Simulation summary

1. Na4H2O2BrCl (space group Pm): AM05 (remark: doubtful) hole mass (harmonic mean over directions) 1.202 m_e
2. MoPt2 (space group Immm): DFT (PBEsol) density of states within about 0.2 eV of the Fermi level 0.612 states/eV per atom, mean Fermi velocity 5.329 10⁵ m/s
3. MgZn4Se3Te2 (space group Cm), biaxially strained by +2% in the (001) plane: HSE06 hybrid DFT calculated band gap 2.2 eV
4. BiSbAlS4Br (space group Cm): r2SCAN+D3(BJ) calculated band gap 1.9 eV
5. InGaAl2Sb4 (space group P-42m): DFT (PBEsol) lowest optical phonon at the zone centre (negative if imaginary) 41.50 cm⁻¹
6. CaZn2GaSi (space group I-4m2): DFT (PBEsol) density of states within about 0.2 eV of the Fermi level 0.229 states/eV per atom, Drude plasma energy (mean over directions) 5.554 eV, Drude plasma energy (in the basal plane) 6.596 eV, Drude plasma energy (along c) 2.357 eV, resistivity times mean free path, ρλ (mean over directions) 16.57 10⁻¹⁶ Ω m², resistivity times mean free path, ρλ (in the basal plane) 12.18 10⁻¹⁶ Ω m²
7. Co2NiSn2 (space group R3m): r2SCAN meta-GGA density of states within about 0.2 eV of the Fermi level 0.660 states/eV per atom
8. ordered Zr2Se0.5S0.5 (space group P-6m2): revTPSS volume 21 Å³ per atom
9. SrCa2As2 (space group P-3m1): r2SCAN meta-GGA formation energy -1.4 eV per atom
10. Ti3Nb3Si4 (space group Amm2): PET-OMAD-S (machine-learned potential) volume 15 Å³ per atom
11. Ti3Pt3Ge2C (space group I-4m2): PET-OMAD-S (machine-learned potential) (remark: without LO-TO splitting) highest zone-center phonon frequency 327 cm⁻¹
12. HfSnSSe3 (space group Cm): r2SCAN+D3(BJ) (remark: doubtful) mean electron effective mass 0.41 electron masses
13. Ba2ZrTiN4 (space group I-4), lattice parameters set to Ba2HfZrN4 values: DFT (PBEsol) static dielectric constant 25
14. K4H4TeSSe2 (space group Cm): r2SCAN meta-GGA static dielectric constant 6
15. chalcopyrite CdSiP2: DFT (PBEsol) volume 21 Å³ per atom
16. ordered Cs1.25Rb0.75Te (space group Pm): DFT (PBEsol) volume 48 Å³ per atom
17. BaAgInSn2 (space group Imm2): optB88-vdW density of states within about 0.2 eV of the Fermi level 0.361 states/eV per atom
18. V5Si (space group Cmmm), P = 4.5 GPa: optPBE-vdW calculated band gap 0.0 eV
19. YCu5Sb (space group P4/mmm), lattice parameters set to YPd5Sb values: HSE06 hybrid DFT calculated band gap 0.0 eV
20. HfPd2Mg (space group P6_3/mmc): DFT (PBEsol) lowest optical phonon at the zone centre (negative if imaginary) 69.69 cm⁻¹, resistivity from phonons at 300 K (in the basal plane) 21.58 μΩ cm, resistivity from phonons at 300 K (along c) 16.48 μΩ cm, electron-phonon coupling constant λ 0.323, electrons' mean free path at 300 K 6.995 nm
21. 4H-SnS2, biaxially strained by -1% in the (0001) plane: r2SCAN+D3(BJ) volume 23 Å³ per atom
22. In2Ga4PAs5 (space group Pmm2): GW (G0W0 from r2SCAN) calculated smallest direct gap 1.083 eV
23. Y3SbBi2 (space group P-3m1): MACE-MPA-0 (machine-learned potential) bulk modulus 54 GPa
24. chalcopyrite AgGaS2, uniaxial strain ∥ [001]: -0.75%: r2SCAN meta-GGA (remark: without LO-TO splitting) highest zone-center phonon frequency 361 cm⁻¹ [experiment: unstrained AgGaS2 (I-42d): highest zone-centre phonon 368 cm⁻¹ (a transverse E mode)]